Calculated properties

* ordered Ge0.75Si0.25O2 (Immm, No. 71): HSEsol volume 8.7 Å³ per atom
* LaYScAlO6 (P21, No. 4): HSE06 volume 11.6 Å³ per atom
* Fe3NiPbSb12 (R-3, No. 148): r2SCAN volume 23.2 Å³ per atom
* ordered AgGa0.5Al0.5Te2 (I-42m, No. 121): r2SCAN+rVV10 volume 30.2 Å³ per atom
* Al7B12 (Immm), no spin: r2SCAN volume 8.8 Å³ per atom
* CsIn2SbAs (Pmmn, No. 59): r2SCAN+rVV10 volume 33.8 Å³ per atom
* Mg2In2SeS4 (P-3m1, No. 164): r2SCAN+rVV10 volume 22.9 Å³ per atom
* Ta2Ru4CdSn (P4/mmm, No. 123): r2SCAN+rVV10 volume 15.6 Å³ per atom
* Lu2MgAu2Se5 (P3m1, No. 156): HSEsol volume 27.9 Å³ per atom
* Pd3Pb2Sb (P63/mmc): PBEsol volume 21.0 Å³ per atom
* Sc7B8O3 (P-3m1, No. 164): r2SCAN volume 10.4 Å³ per atom
* Ba2PrAsS2 (I4/mmm, No. 139): r2SCAN+rVV10 volume 30.8 Å³ per atom
* tungsten monoxide (WO) (Cccm, No. 66): r2SCAN+U volume 14.4 Å³ per atom
* Mg2Zr6N7H (Fm-3m, No. 225): r2SCAN volume 11.7 Å³ per atom
* CdZnInSbTe2 (Pmn21, No. 31): r2SCAN+rVV10 volume 32.4 Å³ per atom
* ordered In0.125Al0.875N (Cm, No. 8): r2SCANh volume 10.9 Å³ per atom
* CoIr4 (I4/m): r2SCAN volume 13.7 Å³ per atom
* YAgSnSe3 (P3m1, No. 156): r2SCAN+rVV10 volume 25.2 Å³ per atom
* BeGeN2 (Pna21): r2SCAN+rVV10 volume 9.1 Å³ per atom
* Ba3Co2F12 (Pn-3m): r2SCAN+rVV10 volume 15.0 Å³ per atom
* antimony selenide (Sb2Se3) (C2/m, No. 12): r2SCAN+rVV10 volume 27.8 Å³ per atom; vs measured: Sb2Se3 (Pnma): volume 26.92 Å³/atom (diffraction)
* Ta3V5O20 (P1, No. 1): r2SCAN+U volume 15.8 Å³ per atom
* LuAu2ScSe2S2 (Pmc21, No. 26): r2SCANh volume 23.1 Å³ per atom
* NiHg4As4P6 (F-43m, No. 216): r2SCAN+rVV10 volume 21.2 Å³ per atom
* BaHfN2 (P4/nmm, No. 129): HSEsol volume 17.4 Å³ per atom
* SrTiPd2Bi2 (I-42d): r2SCAN volume 24.3 Å³ per atom
* GeNbCl8 (Cmmm, No. 65): r2SCAN+rVV10 volume 26.4 Å³ per atom
* ZnZrTa2O8 (P-1, No. 2): r2SCAN volume 10.6 Å³ per atom
* Pd2PtCd2In (Pmc21): r2SCAN volume 17.2 Å³ per atom
* ThBeB3 (P4/mbm, No. 127): r2SCAN volume 12.0 Å³ per atom
* GeSi2O6 (P32, No. 145): r2SCAN volume 12.9 Å³ per atom
* ScSnS3 (R-3, No. 148): r2SCAN volume 24.8 Å³ per atom